Simulation summary

BaAu2SiSe4 [C2221] was studied in r2SCAN+rVV10, where its volume equals 26.6 Å³ per atom.
alpha-KHF₂ was studied in r2SCAN+rVV10, where its volume equals 12.9 Å³ per atom. As measured, KHF2 (I4/mcm) has a volume of 13.68 Å³/atom (diffraction).
RbYZnTe₃ [Cmcm] was studied in DFT-HSE06, where its volume equals 35.4 Å³ per atom.
TlBa₁₆Al₃₁O₆₄ [P1] was studied in DFT-r2SCAN, where its volume equals 15.0 Å³ per atom.
Within DFT-r2SCAN, MgGeP₂ [I4̄2d] is found to have a volume of 22.1 Å³ per atom.
Within DFT-r2SCAN, ScZr₁₂In₃ [P4/mmm] is found to have a volume of 22.6 Å³ per atom.
SrNi₅P₂ [Immm] was studied in DFT-r2SCAN, where its volume equals 13.6 Å³ per atom.
LiAu₆Zn₂ [P4₂/mnm] was studied in DFT-r2SCAN, where its volume equals 16.0 Å³ per atom.
Sc21N13 [R3] (no spin) was studied in DFT-r2SCAN, where its volume equals 14.7 Å³ per atom.
Within DFT-r2SCAN, Ba₃Lu₂O₆ [I4/mmm] is found to have a volume of 18.0 Å³ per atom.
BaSrInNbO₆ [F4̄3m] was studied in r2SCAN+rVV10, where its volume equals 13.9 Å³ per atom.
MgZn₂N₂ [P3̄m1] was studied in DFT-r2SCAN, where its volume equals 10.9 Å³ per atom.